| Formula | Symmetry | Case | Functional | Remark | Result | experimental value |
|---|---|---|---|---|---|---|
| Sr₂SnO₂SeS | Cm, no. 8 | -0.5% biaxial strain in the (100) plane | r2SCAN meta-GGA | - | a 12.18 Å; length of lattice vector b 3.872 Å; lattice parameter c 7.136 Å; density 5.026 g/cm3; mean nearest-neighbour (NN) spacing 2.318 Å; shortest Sn nearest-neighbour distance 1.984 Å | - |
| Ag₃Cu intermetallic | Pmm2, no. 25 | - | PET-OMAD-S (machine-learned potential) | - | volume 15.4 Å3/atom | - |
| Cs2MgI3Cl | Immm | - | EV93 | doubtful | m_h* (harmonic average over directions) 4.830 m_0 | - |
| WRuIr2 | P4/mmm | - | MS-B86bl | - | density of electronic states g(E) within roughly 0.2 eV on either side of the Fermi level 0.461 states/eV per atom; Fermi velocity averaged over the Fermi surface 5.604 10⁵ m/s | - |
| Na₂CdHfSe₂Te₂ | Fmm2, no. 42 | - | r2SCAN meta-GGA | - | computed E_g^dir 1.491 eV | - |
| delafossite silver aluminum oxide | R3̄m, no. 166 | - | RPA@r2SCAN | - | E − E(P63/mmc) 1.29 meV atom⁻¹ | - |
| francium rubidium titanium chloride (FrRbTiCl₆) | F4̄3m, no. 216 | - | GGA-PBEsol | - | effective mass of electrons 2.43 m_0 | - |
| BiSbGeO₅ | Cm, no. 8 | - | GGA-PBEsol | doubtful | effective mass of electrons 0.53 m_0 | - |
| AlGaV2O8 | Cm | - | DD-r2SCANH+SOC | - | computed E_g^dir 4.431 eV | - |
| InTe | Pnnm | - | PET-MAD-S 1.6 (machine-learned potential) | doubtful: it relaxed to a cell whose proportions differ from the given one's by over 8% | ΔH_f -0.42 eV/atom | InTe (I4/mcm): formation enthalpy -71.2 kJ/mol (298.15 K, direct synthesis in a calorimetric bomb) |
| Ba₅SrSSe₃Te₂ | Cm, no. 8 | - | AM05 | doubtful: it includes the strain energy of another functional's geometry | ΔH_f -1.93 eV/atom | - |
| magnesium mercury cadmium sulfide (MgHg₂Cd₂S₅) | Imm2, no. 44 | - | GGA-PBEsol | - | polycrystalline transverse sound velocity 1.754 km s⁻¹; Debye temperature Θ_D from the average sound velocity 202.7 K | - |
| Ba₂CaB₂O₆ | R3̄m, no. 166 | - | GGA-PBEsol | doubtful | lattice contribution to the thermal conductivity normal to the c axis at 300 K 1.494 W/(m K); c-axis component of the lattice thermal conductivity tensor at 300 K 1.364 W/(m K) | - |
| SnGe₄C | I4̄m2, no. 119 | at 3 GPa | HSE06 hybrid DFT | - | density of electronic states g(E) within roughly 0.2 eV on either side of the Fermi level 0.073 states/eV per atom | - |
| V5Ni | P-1 | - | MACE-MPA-0 (machine-learned potential) | - | Γ-point frequency of the computational cell's topmost phonon branch 262.8 cm-1 | - |
| Ti3C2Ta | P63/mmc | - | HSE06 hybrid DFT | - | ΔH_f -0.71 eV/atom | - |
| SrMg₄S₂O₃ | Cm, no. 8 | - | MACE-MPA-0 (machine-learned potential) | - | compression modulus 64 GPa | - |
| barium vanadium palladium oxide (BaV₂PdO₈) | P3̄, no. 147 | -1% biaxial strain in the (11-20) plane | r2SCAN meta-GGA | without LO-TO splitting | maximum zone-center phonon frequency (no LO-TO splitting) 947 cm-1 | - |
| HfTi₂SiO₈ | Imm2, no. 44 | - | MACE-MPA-0 (machine-learned potential) | - | lowest zone-center optical phonon frequency (negative if imaginary) -44.44 cm-1 | - |
| Sn3Pb2Si3 | Amm2 | at 3 GPa | MACE-MPA-0 (machine-learned potential) | - | lowest zone-center optical phonon frequency (negative if imaginary) 20.63 cm-1 | - |
| Cu₂B₂Te₃S | C2, no. 5 | - | GGA-PBEsol | - | m_h* (harmonic average over directions) 0.214 m_0 | - |
| barium lead indium nitride (BaPbIn₂N₂) | Imma, no. 74 | - | GGA-PBEsol | - | lowest zone-center optical phonon frequency (negative if imaginary) -184.0 cm-1 | - |
| MgYAg₂ intermetallic | Fm3̄m, no. 225 | - | LAK | - | volume 22.4 Å3/atom | - |
| magnesium mercury oxide (MgHgO₂) | R3̄m, no. 166 | +1.2% uniaxial strain along [0001] | SevenNet-0 (machine-learned potential) | - | elastic strain energy 2.307 meV atom⁻¹; applied uniaxial stress (σ > 0 for tension) 4.481 GPa | - |